Simulation summary

B1 Be1 O4 Y1 in I-4, No. 82 by DFT (r2SCAN) => formation energy from the elements -3.1 eV atom⁻¹
Fe21Al9O40 in C2 by r²SCAN+U => magnetic moment 0.3 Bohr magnetons per atom
TiTa$_{3}$C (titanium tantalum carbide) in P2$_{1}$/m, No. 11 by DFT (r2SCAN) => formation energy from the elements -0.3 eV atom⁻¹
SrBeSi$_{5}$ (strontium beryllium silicide) in Cmc2$_{1}$, No. 36 by DFT (r2SCAN) => mass per unit volume 2.98 g/cm3, energy above the convex hull of competing phases 98 meV/atom, atomization energy per atom 4.23 eV atom⁻¹, DOS at the Fermi level 0.05 per eV per atom
As1 In1 Se3 in Pmn2$_{1}$, No. 31 by r²SCAN+rVV10 => cell volume per atom 27 A^3/atom
C1 O2 Zr2 in P-3m1, No. 164 by r²SCAN+rVV10 => magnetic moment 0.0 Bohr magnetons per atom
orthorhombic Gd$_{2}$Si$_{2}$O$_{7}$ in Pnma, No. 62 by DFT (r2SCAN) => formation energy from the elements -3.4 eV atom⁻¹
B1 F6 P1 in P2$_{1}$, No. 4 by r²SCAN+rVV10 => mass per unit volume 2.20 g/cm3, energy above the convex hull of competing phases 24 meV/atom, atomization energy per atom 4.65 eV atom⁻¹
NaTlMgTiNbTe5 in Pm, double counting: fixed, bands: pbesol, kelvin: 600 by PBEsol+DMFT at 600 K with a fixed double counting, paramagnetic => DMFT gap in the paramagnetic phase 0.0 eV, m*/m$_{DFT}$ from DMFT 1.89, electronic specific heat coefficient γ per formula unit from dynamical mean-field theory 26.0 mJ/(mol K²), max. long-lived local moment m$_{z}$ (DMFT, PM phase) 0.93 μB, maximum DMFT instantaneous local moment √⟨m_z²⟩ 1.80 μB
CrRhSn2 in P4/mmm by DFT (r2SCAN) => formation energy from the elements -0.1 eV atom⁻¹
NaCrTe$_{2}$ (sodium chromium telluride) in P6$_{3}$mc, No. 186 by DFT (r2SCAN) => cell volume per atom 26 A^3/atom
BaZr$_{2}$O$_{5}$ (barium zirconium oxide) in Cmmm, No. 65 by DFT (r2SCAN) => magnetic moment 0.0 Bohr magnetons per atom
intermetallic MgFeCu$_{2}$ in P4/nmm, No. 129 by DFT (r2SCAN) (remark: the magnetic order is undecided) => magnetic moment 0.7 Bohr magnetons per atom
intermetallic ScRu$_{3}$Au in Cm, No. 8 by the learned potential PET-MAD, at its own relaxed structure and not DFT's => equilibrium volume predicted by a machine-learned interatomic potential 15.88 A^3/atom, MLFF-predicted E$_{form}$ after MLFF relaxation -0.285 eV atom⁻¹, energy relative to competing phases from a machine-learning potential at its own optimized geometries 112 meV/atom
Li$_{4}$Fe$_{4}$CoAs$_{5}$ (lithium iron cobalt arsenide) in P4/n, No. 85 by DFT (r2SCAN) => shear modulus μ 28 GPa, Young's modulus 70 GPa
K$_{5}$Fe$_{7}$O$_{13}$ (potassium iron oxide) in F23, No. 196 by r²SCAN+U => cell volume per atom 18 A^3/atom
SrW$_{4}$Ge (strontium tungsten germanide) in Pmma, No. 51 by DFT (r2SCAN) => mass per unit volume 12.24 g/cm3, energy above the convex hull of competing phases 66 meV/atom, atomization energy per atom 6.43 eV atom⁻¹, DOS at the Fermi level 0.46 per eV per atom
Bi1 Mn2 O12 Sr3 Ti2 in Cc, No. 9 by a test of r²SCAN's magnetic order (no splitting calculated) (remark: not an altermagnet) => average altermagnetic splitting ⟨ΔE⟩ from HSE06 0.000 eV
S5 Sb2 Zn2 in Cmc2$_{1}$, No. 36 by PET-MAD, harmonic, on a structure that the potential relaxed and DFT didn't => MLIP-predicted lowest ω$_{opt}$(Γ) (< 0 if imaginary) 13 cm⁻¹, highest Γ-point phonon frequency without LO-TO splitting (machine-learning potential) 344 cm⁻¹, lowest phonon frequency at cell-doubling wavevectors from a machine-learning potential (negative if imaginary) 6 cm⁻¹, most negative phonon frequency (MLIP, 0 if no imaginary modes) 0 cm⁻¹, maximum phonon frequency (machine-learning potential) 355 cm⁻¹, ⟨ω$_{ph}$⟩ (ML potential) 182 cm⁻¹
TaMn$_{7}$Ni$_{8}$As$_{8}$ (tantalum manganese nickel arsenide) in Pmm2, No. 25 by DFT (r2SCAN) => shear modulus μ 53 GPa, Young's modulus 139 GPa
intermetallic CuZn in Pmma, No. 51, ISPIN = 1 by DFT (r2SCAN) => cell volume per atom 12 A^3/atom [measured: CuZn (Pm-3m): volume = 12.77 Å³/atom (diffraction)]
intermetallic WRu$_{3}$ in Pmm2, No. 25 by DFT (r2SCAN) => magnetic moment 0.0 Bohr magnetons per atom
Cs8CrO5(N3)3F in P1 by r²SCAN+rVV10 => formation energy from the elements -1.1 eV atom⁻¹
Cd1 Fr2 Mg1 Nd2 Po6 in Amm2, No. 38, (100) slab by DFT (r2SCAN) (remark: perhaps lowered by a distortion) => surface energy 0.3 J m-2